Sc5SiTe4 (I4/m) was studied in PET-OMat-S (machine-learned potential), where its elastic stiffness coefficient c44 equals 21.62 GPa, its Voigt-Reuss-Hill Poisson ratio ν_VRH equals 0.281, its polycrystalline longitudinal sound velocity equals 4.415 km s⁻¹, its polycrystalline transverse sound velocity equals 2.437 km s⁻¹ and its θD from the mean sound velocity equals 277.2 K.
In3AgAu2YCa2 (Amm2, no. 38) was studied in MACE-MPA-0 (machine-learned potential), where its lowest optical phonon frequency at Γ (imaginary shown as negative) equals 56.94 cm^-1.
Br substituting for Se (site 1 of 4) in TaWS2Se2 (Pm) (1 in 8) was studied in MS1, where its average DOS within approximately ±0.4 eV of the Fermi level equals 0.338 states/eV per atom.
AlBSb2 (I-42d, no. 122) was studied in PET-OMat-S (machine-learned potential), where its excess enthalpy over a mechanical mixture of P42/mnm AlSb and P42/mnm BSb equals 156.6 meV/atom.
Within DFT (LDA), P_N in a sheet of HfNAt (1 in 8) (remark: doubtful: it includes the strain energy of another functional's geometry) is found to have a substitution energy E_sub of 3.72 eV.
Tl_In (site 1 of 2) in In2ZnCu2S5 (P1, no. 1) (1 in 8) was studied in CAM-B3LYP (remark: doubtful), where its calculated largest gap near EF equals 3.764 eV.
The (001) surface of NiPd2VGe2 (P-4m2, no. 115) (19.9 Å film) was studied in optB88-vdW, where its average DOS within approximately ±0.2 eV of the Fermi level equals 0.794 states/eV per atom, its spin polarisation in the vicinity of the Fermi level equals -7.53 % and its largest atomic spin magnetic moment equals 1.589 μ_B.
Within DFT-PBEsol, the (010) surface of Ga2NP (Cm, no. 8) (7.0 Å film) is found to have a surface energy γ of 0.68 J m-2.
In_Hg (site 2 of 3) in ordered Cd0.25Hg0.75Te (R3m, no. 160) (1 in 12) was studied in hybrid DFT (HSE06) (remark: doubtful: it includes the strain energy of another functional's geometry), where its substitution energy E_sub equals 0.16 eV.
Ni_Li in RuBa2LiO6 (Fm-3m, no. 225) (1 in 4) was studied in hybrid DFT (HSE06), where its average DOS within approximately ±0.4 eV of the Fermi level equals 0.177 states/eV per atom, its spin polarisation in the vicinity of the Fermi level equals 85.52 %, its net spin magnetisation per cell equals 7 μ_B and its largest atomic spin magnetic moment equals 1.769 μ_B.
Co substituting for Ga in L12 Fe3Ga (Pm-3m) (1 in 8) was studied in DFT-PBEsol, where its average DOS within approximately ±0.4 eV of the Fermi level equals 0.858 states/eV per atom, its spin polarisation in the vicinity of the Fermi level equals -13.25 %, its net spin magnetisation per cell equals 56.29 μ_B and its largest atomic spin magnetic moment equals 2.347 μ_B.
Within DFT (r2SCAN), Ge_As (site 1 of 2) in Be2Si2PAs3 (C2, no. 5) (16.7% Ge) is found to have an a-axis lattice constant of 11.72 Å, a b-axis lattice constant of 5.300 Å, a unit-cell parameter c of 5.262 Å, a mean dopant-site bond length (CN = 4) of 2.328 Å and a volume change per atom of 0.323 %.
Ni2CoRu3 (Cm, no. 8) was studied in MACE-MPA-0 (machine-learned potential) (remark: without LO-TO splitting), where its highest Γ-point phonon frequency equals 208 cm^-1.
Within DFT-PBEsol, CdK2GeSe4 (I-42m, no. 121) is found to have a calculated smallest direct gap of 1.747 eV.
Within DFT-PBEsol, Ni3AgLa2As4 (P-4m2, no. 115) is found to have a cell volume per atom of 17.5 Å³ per atom.
Within hybrid DFT (HSE06), a neutral Zn-on-Ag antisite (11-fold site) in Ag6ZnSn2 (Immm) (27-atom cell, from the pure elements) (remark: doubtful: it includes the strain energy of another functional's geometry) is found to have an energy of formation of -0.06 eV.
BaN3Cl (P21/m) was studied in hybrid DFT (HSE06), where its median optical transition energy equals 9.655 eV.
Within hybrid DFT (HSE06), Ir_Sr in cubic perovskite strontium metasilicate (1 in 8) is found to have an a-axis lattice constant of 3.641 Å, a mean dopant-site bond length (CN = 12) of 2.566 Å and a volume change per atom of -0.642 %.
Bi2YLa (R-3m, no. 166) was studied in hybrid DFT (HSE06), where its average DOS within approximately ±0.4 eV of the Fermi level equals 0.106 states/eV per atom.
The (010) surface of Na2CsF3 (Immm, no. 71) (11.4 Å film) was studied in DFT (r2SCAN), where its CBM depth below vacuum equals 0.55 eV.
Ge substituting for C (site 1 of 2) in Ta5Nb5C2N3 (P3m1) (25% Ge) was studied in hybrid DFT (HSE06), where its average DOS within approximately ±0.4 eV of the Fermi level equals 0.359 states/eV per atom.
Within r²SCAN+D3(BJ), the (11-20) surface of NaCsPH (P3m1, no. 156) (20.3 Å film) is found to have a calculated energy gap of 1.23 eV.
Within r²SCAN+D3(BJ), Ta_Te in Na2SiTeO6 (R3, no. 146) (1 in 4) is found to have a net spin magnetisation per cell of 1 μ_B and a largest atomic spin magnetic moment of 0.130 μ_B.
Within DFT (r2SCAN), BaMg2Ag2Ga2 (R-3m) is found to have an average DOS within approximately ±0.4 eV of the Fermi level of 0.508 states/eV per atom.
Within DFT (r2SCAN), the (010) surface of CuSc3 (Immm, no. 71) (9.5 Å film) is found to have a mean nearest-neighbour distance of 2.722 Å, a film thickness measured between the outermost atomic centers of 7.672 Å and a minimum nearest-neighbour distance of 2.655 Å.
Ti_Hf in Ir2HfY (P4/mmm, no. 123) (1 in 8) was studied in GAM, where its average DOS within approximately ±0.4 eV of the Fermi level equals 0.647 states/eV per atom.
NaSbSeS (P2/m, no. 10) was studied in PBEsol+D3 (remark: doubtful: it includes the strain energy of another functional's geometry), where its ΔHf equals -0.78 eV atom⁻¹.
Within OFR2, Pb_i⁰ in Ti4Pb2O9F2 (C2/m, no. 12) (34-atom cell) is found to have a calculated largest gap near EF of 2.158 eV and a calculated energy gap between occupied and unoccupied states of 0.000 eV. As measured, undoped Ti4Pb2O9F2 (C2/m) has a band gap of 3.0 eV (powder, UV-visible diffuse reflectance).
The (100) surface of TaHf2Si2 (P4/mbm, no. 127) (10.2 Å film) was studied in DFT (r2SCAN), where its surface energy γ equals 2.80 J m-2.
The (11-20) surface of Cu3Ni2Pt (P3m1, no. 156) (7.8 Å film) was studied in DFT (r2SCAN), where its net spin moment equals 0.27 μB per atom.
Pb2HgBeS4 (P-42m, no. 111) was studied in DFT-PBEsol (remark: doubtful: the gap is so narrow that the bands may be inverted), where its me* equals 0.44 m0.
Sr2AlGeAs (P21/m) was studied in DFT-PBEsol, where its cell volume per atom equals 28.6 Å³ per atom.